HSE predicts that the (11-20) surface of Au2SnSb (space group R3m) (6.2 Å film) has a calculated Eg of 0.0 eV.

HISS predicts that trigonal Ga2In2P3As (space group P3m1, trigonal) has a calculated Eg of 1.2 eV.

BEEF-vdW predicts that the rhombohedral Sn2Ir3Ti2 (11-20) surface (space group R3m, rhombohedral) (8.8 Å thick) has a calculated Eg of 0.0 eV.

SG4 gives monoclinic Pt3S2Se2Te2 (space group Cm, monoclinic) a calculated Eg of 0.0 eV.

HSE gives the cubic GaCoRhMn (110) surface (space group F-43m, cubic) (4.1 Å thick) a calculated Eg of 0.0 eV.

HISS predicts that the (11-20) surface of RuNi3Cu2 (space group P3m1) (3.8 Å film) has a calculated Eg of 0.0 eV.

HISS+SOC gives the orthorhombic CdPb2SeTe2 (010) surface (space group Imm2, orthorhombic) (12.4 Å thick) a calculated Eg of 0.6 eV.

r²SCAN gives the rhombohedral InCuO3 (11-20) surface (space group R3m, rhombohedral) (6.8 Å thick) a calculated Eg of 0.4 eV.

GW (G₀W₀@PBEsol) gives a free-standing 2D crystal of monoclinic InBr3 (space group C2/m, monoclinic) (1-layer-thick film) a calculated Eg of 5.5 eV.

HSE predicts that ScVO4 (space group Cmcm) has a calculated Eg of 4.7 eV. In the lab, ScVO4 (I41/amd) shows an optical gap of 3.49 eV (77 K, lowest band of the luminescence excitation spectrum).

HSE predicts that the rhombohedral VTi2ZrN4 (11-20) surface (space group R-3m, rhombohedral) (4.5 Å thick) has a calculated Eg of 0.0 eV.

GGA-PBEsol gives the rhombohedral W3Nb4 (0001) surface (space group R-3m, rhombohedral) (13.0 Å thick) a calculated Eg of 0.0 eV.

r2SCAN+rVV10 predicts that the (100) surface of Fe4Pt2Pd3 (space group C2/m) (8.0 Å film) has a calculated Eg of 0.0 eV.

HSE gives cubic ZnCa3N (space group Pm-3m, cubic) a calculated Eg of 0.0 eV.

vdW-DF gives hexagonal Ti4C2GeSn (space group P-6m2, hexagonal) a calculated Eg of 0.0 eV.

PBEsol+DMFT gives the monoclinic CuAuF6 (010) surface (space group P2_1/c, monoclinic) (5.5 Å thick) a calculated Eg of 0.0 eV.